Simulation summary

DFT (r2SCAN) run on Zr4GaGe (zirconium gallium germanide) in P4/mcc finished: ΔHf = -0.67 eV atom⁻¹
DFT (r2SCAN) run on Y2FePdC in P4/mmm finished: real part ε1 of the complex permittivity for 633 nm light = 1.4, ε2 at 633 nm = 17
DFT (r2SCAN) run on La-Ni-Cu compound La2Ni15Cu2 in R-3m finished: D(EF) = 1.00 per eV per atom
DFT (r2SCAN) run on La-Rh-Ir-Pt compound La6Rh2IrPt in R3 finished: L* = 72, CIE 1976 a* coordinate = 1, yellowness (b*) = -1, C*ab = 2
r2SCAN+U run on Na2LiMoCl6 (sodium lithium molybdenum chloride) in R3 finished: magnetisation μ0M = 0.15 T
DFT (r2SCAN) run on Ba2InGe3 in Cm finished: average interband ε₂ between 800 and 2500 nm = 11
DFT (r2SCAN) run on Ba4ONF2 in P2/m finished: L* = 32, CIE 1976 a* coordinate = -8, yellowness (b*) = -12, C*ab = 15
DFT (r2SCAN) run on Zn2SnO4 (zinc tin oxide) in P4122 finished: slope of Eg versus pressure = 25.4 meV/GPa, calculated ∂Eg/∂(ln V) = -4.18 eV, calculated slope of the minimum direct gap vs. ln(V/V0) = -4.21 eV, bulk modulus under hydrostatic loading = 165 GPa; vs experimental value: Zn2SnO4 (inverse cubic spinel, Fd-3m): bulk modulus = 150 GPa (300 K, high-pressure synchrotron powder XRD)